First-principles data

wurtzite GaAs (space group No. 186), +2.4% uniaxial strain parallel to [112̄0] by Tersoff (force field) (remark: without LO-TO splitting) => highest phonon wavenumber at q = 0 (without LO–TO splitting) 345 1/cm; vs measured: GaAs (P63mc): highest zone-centre phonon = 267 cm⁻¹ (nanostructure, Raman scattering at room temperature)
LiGaS₂ (space group No. 160) by PBEsol+D3 => volume per atom 17 Å³ per atom; vs measured: LiGaS2 (Pna21): volume = 19.90 Å³/atom (diffraction)
Ga₂AlNP₂ (space group No. 44) by PBE+D3(BJ) => calculated min. direct gap 0.469 eV
SnC (space group No. 156) by revPBE => CBM effective mass 0.08 m_0
CsNaTa₂O₆ (space group No. 123) by PBE (remark: doubtful) => harmonic mean of the directional hole effective masses 2.829 m_0
Sn2PtSe6 (space group P-3m1), at 6 GPa by PBE+D3(BJ) => unit-cell parameter a 3.777 Å, lattice constant c 15.38 Å, mass density 7.922 g/cm^3, nearest-neighbor distance averaged over all atoms 2.632 Å, shortest center-to-vertex distance in the Se coordination polyhedron 2.510 Å, longest Se–neighbour distance in the first coordination sphere 2.693 Å
HfZrO4 (space group P-4m2) by r2SCAN => volume per atom 11 Å³ per atom
Li2H (space group P-3m1) by LDA => frequency of the lowest Γ-point optical mode (negative values denote imaginary frequencies) 221.6 1/cm
ordered Hf₀.₇₅Ti₀.₂₅C (space group No. 47), +2% biaxial (001) strain at constant perpendicular cell length by PBEsol => nearest-neighbor distance averaged over all atoms 2.277 Å, shortest center-to-vertex distance in the C coordination polyhedron 2.255 Å, longest C–neighbour distance in the first coordination sphere 2.328 Å
IrPdGe (space group No. 129) by r2SCAN => volume per atom 16 Å³ per atom
Ba₂ScTaO₆ (space group No. 123), +1% uniaxial strain parallel to [100] by PBEsol => volume per atom 14 Å³ per atom
K₃SbS₃ (space group No. 161) by r²SCAN+D4 (remark: doubtful: it includes the strain energy of another functional's geometry) => ΔHf -1.2 eV per atom
Hf₂TiMoSi₄ (space group No. 47), P = 9 GPa by PBE => unit-cell parameter a 3.649 Å, lattice constant b 4.444 Å, lattice constant c 7.457 Å, mass density 8.419 g/cm^3, nearest-neighbor distance averaged over all atoms 2.574 Å, shortest center-to-vertex distance in the Si coordination polyhedron 2.526 Å
orthorhombic CoTe₂ by rev-vdW-DF2 => N(EF) 0.998 states/eV per atom
InGa2P3 (space group Cm) by PET-MAD-S 1.6+D3(BJ) (machine-learned potential) => ΔHf -0.4 eV per atom
chalcopyrite AgAlTe₂, +3% uniaxial strain parallel to [100] by r2SCAN => volume per atom 31 Å³ per atom; vs measured: unstrained AgAlTe2 (I-42d): volume = 29.31 Å³/atom (diffraction)
Mn₅NiSnGe (space group No. 38), -1% uniaxial strain parallel to [001] by MACE-MPA-0 (machine-learned potential) => strain energy per atom 0.578 meV atom⁻¹, longitudinal stress in uniaxial tension (+) or compression (−) -1.379 GPa
beta-InSe (space group No. 194), +1.6% biaxial (0001) strain at constant perpendicular cell length by PBE+D3 => strain energy per atom 3.970 meV atom⁻¹, avg. in-plane stress (+ = tension) 1.208 GPa
Sn4GeSTe4 (space group R3m), +2% biaxial strain in the (11-20) plane by PET-OMat-S (machine-learned potential) => volume per atom 31 Å³ per atom
Pb₂TeO₅ (space group No. 12) by PBE => CBM effective mass 0.58 m_0
CdInGaO₄ (space group No. 74), biaxially strained by -0.75% in the (100) plane by PBE => unit-cell parameter a 6.328 Å, lattice constant b 6.450 Å, lattice constant c 8.983 Å, mass density 6.539 g/cm^3, nearest-neighbor distance averaged over all atoms 2.082 Å, shortest center-to-vertex distance in the Cd coordination polyhedron 2.189 Å
Rb5PCl2 (space group P4/mmm) by PET-MAD-S 1.6+D3(BJ) (machine-learned potential) (remark: without LO-TO splitting) => highest phonon wavenumber at q = 0 (without LO–TO splitting) 167 1/cm
CrFeAs (space group No. 189) by PBE (remark: not the ground state) => mass density 7.806 g/cm^3, nearest-neighbor distance averaged over all atoms 2.391 Å, unit-cell parameter a 6.054 Å, lattice constant c 3.675 Å, avg. NN distance at the Cr site (11 neighbors) 2.708 Å; vs measured: a = 6.068, c = 3.657 Å (powder)
TlBi (space group R-3m) by PBEsol => density of electronic states g(E) within roughly 0.2 eV on either side of the Fermi level 0.579 states/eV per atom, energy relative to the CsCl-type phase -33.40 meV atom⁻¹